{"compound": "monoclinic Rb₃BAs₂", "space_group": "C2/c, monoclinic", "system": "under an applied pressure of 4.5 GPa", "method": "r2SCAN", "cell volume per atom [A^3/atom]": 29.2, "measured": "Rb3BAs2 (C2/c) at ambient pressure: volume = 34.62 Å³/atom (diffraction)"}
{"compound": "TaW2Mo", "space_group": "Immm", "system": "at 8 GPa", "method": "HSE06", "cell volume per atom [A^3/atom]": 15.7}